compound	symmetry	theory	remark	result	expt.
PaPS	I4/mmm	r2SCAN+rVV10, harmonic	-	frequency of the lowest-lying optic mode at the Brillouin-zone centre (r²SCAN, imaginary taken as negative) 84 1/cm; highest Γ-point phonon frequency without LO-TO splitting (r2SCAN) 377 1/cm; minimum r2SCAN phonon frequency at cell-doubling zone-boundary points (negative if imaginary) -94 1/cm; frequency of the most unstable phonon mode from r2SCAN (negative, or 0 if all modes are stable) -94 1/cm; ω_max (r2SCAN) 377 1/cm	-
Na2Li3AuS3	C2/m	DD-r2SCANH with spin-orbit coupling	-	DD-r²SCANH direct–fundamental gap difference E_g,dir − E_g 0.27 eV	-
LuThCo8B2	Cmmm	DFT-r2SCAN	-	max. atomic moment 1.75 μ_B; volume magnetization μ_0M 0.61 T; unsigned degree of spin polarisation at E_F 60 %; ferromagnetic stabilization energy relative to the lowest competing magnetic order 8 meV per magnetic atom	-
LiNdBi6	Fm-3m	DFT-r2SCAN	4f moments left out	net spin moment 0.0 μB per atom	-
Tl2AgAuTe4	I-4	DFT-r2SCAN	-	net spin moment 0.0 μB per atom	-
RbCu3O4	P4/mmm	DFT-HSE06	-	computed smallest direct band-gap energy E_g,dir 2.93 eV	-
NaDyTi2O6	Imm2	DFT-HSE06	4f levels left out	computed smallest direct band-gap energy E_g,dir 3.98 eV	-
CsCdBr3	P6_3/mmc	DFT-HSE06	-	computed band gap 4.2 eV	optical gap 4.1 eV (experimental value quoted from earlier work)
Cr3ReB4	Imm2	DFT-PBE	-	mean atomic volume 9 Å^3/atom	-
Sr2Co2O5	Amm2	r2SCAN+U	-	formation energy -2.1 eV/atom	-
AgCrTe2	R3m	DFT-r2SCAN	-	ρ_calc 6.54 g/cc; E_hull (compound itself excluded from the hull) 31 meV per atom; E_coh 3.03 eV/atom	-
PdGa2S4	I4/m	DFT-HSE06	-	computed band gap 2.9 eV	-
ScInS3	C2/m	DFT-r2SCAN	-	formation energy -1.4 eV/atom	-
Mg5TeO6(TeO3)2	P3	DFT-HSE06	-	computed smallest direct band-gap energy E_g,dir 5.03 eV	-
NaMgP	P6_3/mmc	DFT-r2SCAN	-	ρ_calc 2.05 g/cc; E_hull (compound itself excluded from the hull) 133 meV per atom; E_coh 2.69 eV/atom	-
KWN2	I-42d	DFT-r2SCAN	-	formation energy -0.5 eV/atom	-